Simulation summary

crystal	space group	case	method	remark	result	experiment
K2Cd2SnTe4	C2/m	-	r2SCAN+SOC	-	average volume per atom 35.3 Å³/atom	-
Cs2H2FCl3	Fmm2	under uniaxial strain of -1.2% in the [100] direction	AM05	-	calculated minimum vertical band gap 5.070 eV	-
CaPd2P4	I4/mmm	on the lattice of BaPd2P4	PET-OMat-S (machine-learned potential)	-	wavenumber of the lowest-lying optical phonon at the Brillouin zone centre (negative if imaginary) 53.76 1/cm	-
HPbSeCl	C2/m	-	LDA	-	electron band mass 0.70 mₑ	-
Ga4As2BiP	I-4	+0.8% (110) biaxial strain	GFN1-xTB (tight binding)	-	average volume per atom 26.9 Å³/atom	-
HfZrTiO6	P3m1	-	r2SCAN+D3(BJ)	-	average volume per atom 13.2 Å³/atom	-
Gd3ZrO	P-4m2	under uniaxial strain of -1.5% in the [001] direction	HSE06	-	calculated electronic band gap 0.00 eV	-
SrZn2SiAs	I4mm	-	LDA	-	formation energy per atom -0.41 eV/atom	-
NiSnIn	Imma	-	PBEsol	-	average volume per atom 19.5 Å³/atom	-
BaAl2SiSe6	P1	+2.4% (010) biaxial strain	MACE-MPA-0 (machine-learned potential)	without LO-TO splitting	maximum zone-center phonon frequency (no LO-TO splitting) 402 1/cm	-
BaCu2HfS4	I222	+2.4% uniaxial strain along [100]	r2SCAN	-	energy relative to the unstrained structure 2.843 meV/atom; σ (uniaxial, tension positive) 1.583 GPa	-
CdIr2Sn2	P-3m1	under biaxial strain of +3% in the (0001) plane, other dimensions fixed	HSE06	-	wavenumber of the lowest-lying optical phonon at the Brillouin zone centre (negative if imaginary) 61.39 1/cm	-
Al7PSb6	I-4m2	-	SOGGA11	-	formation energy per atom -0.25 eV/atom	-
Sb2S3	P2_1/m	-	MACE-MPA-0 (machine-learned potential)	doubtful: it relaxed to a cell whose proportions differ from the given one's by over 8%	formation energy per atom -0.22 eV/atom	Sb2S3 (Pnma): formation enthalpy -129.7 kJ/mol (powder, 298 K, direct synthesis calorimetry)
MgNi2AsP	Fmm2	-	LDA	-	average volume per atom 13.8 Å³/atom	-
GaAl2P2Sb	P3m1	-	PBEsol	-	wavenumber of the lowest-lying optical phonon at the Brillouin zone centre (negative if imaginary) 57.12 1/cm; κ_l,avg (300 K) 23.35 W/m-K; κ_L (⊥ c, 300 K) 28.52 W/m-K; lattice contribution to the c-axis thermal conductivity at room temperature 12.99 W/m-K; Tr(κ_L)/3 at room temperature with zero isotopic mass variance 23.58 W/m-K	-
Mg2CoPtCu4	I4/mmm	-	WC	not the ground state	electronic DOS in a window of about ±0.2 eV centered on the Fermi energy 0.495 states/eV per atom; spin polarization near the Fermi level -55.39 %; maximum spin magnetic moment on a single atom 1.069 μB	-
Ni3InSn2	P6/mmm	-3% (0001) biaxial strain	r2SCAN	-	electronic DOS in a window of about ±0.2 eV centered on the Fermi energy 0.379 states/eV per atom; energy relative to the unstrained structure 27.81 meV/atom; average in-plane stress (tensile positive) -9.286 GPa	-
AgSbTe	C2/m	-	PBEsol	-	wavenumber of the lowest-lying optical phonon at the Brillouin zone centre (negative if imaginary) 42.33 1/cm	-
LaLuAg2Cu2Zn6	Imm2	+0.8% (010) biaxial strain	SevenNet-l3i5 (machine-learned potential)	-	wavenumber of the lowest-lying optical phonon at the Brillouin zone centre (negative if imaginary) 37.96 1/cm	-
YNi2SiP	Fmm2	-	rMS-RPBEl	-	electronic DOS in a window of about ±0.4 eV centered on the Fermi energy 0.471 states/eV per atom	-
MgYScPt2	I-4m2	+1.5% (001) biaxial strain	PET-OMat-S (machine-learned potential)	without LO-TO splitting	maximum zone-center phonon frequency (no LO-TO splitting) 322 1/cm	-
MgPt5P	P4/mmm	-	HSEsol	-	average volume per atom 14.8 Å³/atom	-
Sn4PbSe5	I4/m	pressure: 2 GPa	PBEsol	-	volumetric strain -3.311 %	-
W4Cu	I4/m	-	PET-OMAD-S (machine-learned potential)	-	average volume per atom 15.1 Å³/atom	-
Ta2NbRu6Pt3	C2/m	-	HSE06	-	calculated electronic band gap 0.00 eV	-
LuNi4Ge	F-43m	-	r2SCAN+rVV10	-	electronic DOS in a window of about ±0.2 eV centered on the Fermi energy 0.773 states/eV per atom	-
Mg2ScPd2	C2/m	-	r2SCAN	-	electronic DOS in a window of about ±0.2 eV centered on the Fermi energy 0.461 states/eV per atom	-
ZrNbMo	P3m1	-	PBEsol	-	calculated electronic band gap 0.00 eV	-
half-Heusler TiPdGe	-	-	TASK	-	directionally averaged hole effective mass (harmonic mean) 0.689 mₑ	-
CuS2Cl	C2221	-	PBEsol+DMFT	-	largest persistent d-electron local moment in the paramagnet 0.005 μB; largest equal-time local magnetic moment of any d shell 0.454 μB	-
SnHfO3	R3m	-	MACE-MPA-0 (machine-learned potential)	-	formation energy per atom -2.70 eV/atom	-